First-principles data

Compound, Symmetry, System, Method, Remark, Result, measured
BaAg2O2, I41/amd, -, WC, -, volume 18.1 Å³/atom, -
Zn₃STe₂, No. 44, -, PBEsol, doubtful, mean electronic relative permittivity 8.270; long-wavelength refractive index (mean over directions) 2.876, -
intermetallic Ni₂Cu₄Al, No. 160, -, EAM (force field), -, bulk modulus 98 GPa, -
CdTe, I4/mmm, -, r2SCAN+rVV10, -, volume 31.9 Å³/atom, CdTe (F-43m): volume = 34.01 Å³/atom (diffraction)
intermetallic IrCo₈, No. 139, -, PBEsol, -, density of states within about 0.2 eV of the Fermi level 1.302 states/eV per atom; spin polarisation near the Fermi level -46.05 %; largest spin moment on one atom 1.607 μB, -
SrPdCl₆ (strontium palladium chloride), No. 166, -, LDA, doubtful: it includes the strain energy of another functional's geometry, energy of formation -1.36 eV/atom, -
Sr3Al2O6, I4/mmm, -, PBEsol+D3(BJ), doubtful: it includes the strain energy of another functional's geometry, energy of formation -3.18 eV/atom, Sr3Al2O6 (Pa-3): formation enthalpy = -844.79 kcal/mol (298 K)
Pb₄CdS₂Te₃, No. 8, at 4 GPa, r2SCAN, -, calculated smallest direct gap 0.880 eV, -